DFT results

rhombohedral barium bismuthate, uniaxially strained by -2% along [0001] by HSE06 hybrid DFT → theoretical E_g^dir 2.084 eV, strain energy 3.074 meV/atom, longitudinal stress in uniaxial tension (+) or compression (−) -2.740 GPa
cubic cesium lead chloride by r2SCAN meta-GGA → average electron effective mass 0.28 mₑ
B2PAs (R3m), +2.4% biaxial (10-10) strain at constant perpendicular cell length by GW (G0W0@PBEsol) → theoretical band gap 1.52 eV
Mn2Ir5Rh5 (Pmmm), [010]–[100] shear strain: +4.5% by DFT-LDA → net magnetization 0.29 μ_B/atom
Cr2RuPt (Pmmm) by r2SCAN meta-GGA → calculated density 12.86 g/cm³, average nearest-neighbor distance 2.623 Å, a-axis length 3.669 Å, lattice constant b 3.751 Å, lattice parameter c 3.756 Å, mean distance d_avg of the 12 nearest atoms from the Cr site 2.634 Å
Sr2CaBr6 (C2/m), +1.5% uniaxial strain along [001], other dimensions held by HSE06+D3 → theoretical band gap 5.45 eV
Sc2Ge2O7 (scandium pyrogermanate) (C2/m), at p = 9 GPa by GW (G0W0@HSE06) → theoretical E_g^dir 7.590 eV
In2AlTeSe2 (Cm), -2% (001) biaxial strain by HSE06+D3 → maximum distance from In to its first-shell neighbors 2.791 Å, lattice strain Δd/d_0 of the (001) planes 1.338 %
Ti2ScN (R-3m), constrained to the Ti2GaN lattice by HSE06 hybrid DFT → D(E) averaged from about 0.2 eV below to about 0.2 eV above E_F 0.621 states/eV per atom, mean Fermi velocity ⟨v_F⟩ 3.218 10⁵ m/s, Hill shear modulus 77.11 GPa, Young's modulus (Voigt–Reuss–Hill average) 206.0 GPa, elastic stiffness coefficient c11 382.4 GPa, elastic stiffness coefficient c12 104.8 GPa
Cu7Ge (Fm-3m) by r2SCAN meta-GGA → atomic volume 11.9 Å3/atom
anti-NiAs-type niobium nitride, at p = 1.5 GPa by SCAN → D(E) averaged from about 0.2 eV below to about 0.2 eV above E_F 0.293 states/eV per atom, mean Fermi velocity ⟨v_F⟩ 4.426 10⁵ m/s
IrBiSe (P213), uniaxially strained by +1.6% along [111] by r2SCAN meta-GGA → average electron effective mass 0.42 mₑ
La4IrO7 (C2/m) by DFT (PBEsol) → atomic volume 15.1 Å3/atom
PTeF3 (Pmn21), at p = 8 GPa by HSE06+BSE → binding energy of the first direct exciton 0.776 eV
Au3Mg4 (I4/mmm), +2.4% (110) biaxial strain by DFT (PBEsol) → atomic volume 18.8 Å3/atom
Rh3P2 (P-4m2) by r2SCAN meta-GGA → atomic volume 13.9 Å3/atom
carbon dioxide-I, at p = 1 GPa by HSE06+D3 → atomic volume 13.8 Å3/atom [lab value: CO2 (Pa-3) at ambient pressure: volume = 14.82 Å³/atom (150 K, diffraction)]
ordered Cs0.5K0.5CdAs (P3m1) by r2SCAN meta-GGA → theoretical band gap 0.00 eV
Cu3AgZn2Si2Te8 (C2), +1% (010) biaxial strain by ωB97X → theoretical E_g^dir 5.138 eV, median of the energy distribution of optical transitions 9.053 eV
BaAg2Ge2 (I4/mmm) by r²SCAN+rVV10 → D(E) averaged from about 0.2 eV below to about 0.2 eV above E_F 0.351 states/eV per atom
VOCl2 (vanadium oxydichloride) (C2/m) by PBEsol+DMFT → maximum long-time d-shell magnetic moment in the paramagnetic phase 1.050 μB, largest instantaneous d-shell magnetic moment 1.648 μB
GeSc4Se7 (P-3m1) by rev-vdW-DF2 → atomic volume 23.8 Å3/atom
ScTaO4 (scandium tantalate) (P21), [100]–[010] shear strain: +4.5% by DFT-LDA (remark: doubtful) → reciprocal of the direction-averaged inverse hole effective mass 3.351 mₑ
Si3C4 (C2/m), [100]–[010] shear strain: +1.5% by r2SCAN meta-GGA → average electron effective mass 0.39 mₑ
ordered Cd0.75Hg0.25S (R3m) by TM → theoretical E_g^dir 0.629 eV
Mg2MnCl6 (C2/m), spins alternating (010) planes by rev-vdW-DF2 → maximum site-projected spin moment 4.422 μB, total energy relative to the ferromagnetically initialized calculation -1.25 meV per Mn atom
CuAl2-type iron distannide, -0.8% (001) biaxial strain by DFT (PBEsol) → strain energy 1.685 meV/atom, mean in-plane normal stress in the tension-positive convention -1.819 GPa
TiAgPtAl (I-4m2) by HSE06 hybrid DFT (remark: without LO-TO splitting) → highest Γ-point phonon frequency 261 cm⁻¹
CoPt2Fe (P4/mmm) by DFT (PBEsol) (remark: doubtful) → MAE (positive for easy axis) 0.902 meV/atom, K_u 10.97 MJ/m³
ordered Ta1.5Nb0.5O3 (P-1), uniaxially strained by +2.4% along [100] by DFT (PBEsol) → reciprocal of the direction-averaged inverse hole effective mass 2.655 mₑ, strain energy 5.502 meV/atom, longitudinal stress in uniaxial tension (+) or compression (−) 5.573 GPa
BaScAgSe3 (P21/m), -1.6% (001) biaxial strain by SCAN0 → theoretical band gap 2.36 eV
CaPbSn2O6 (Pmm2) by GLLB-SC → theoretical E_g^dir 4.311 eV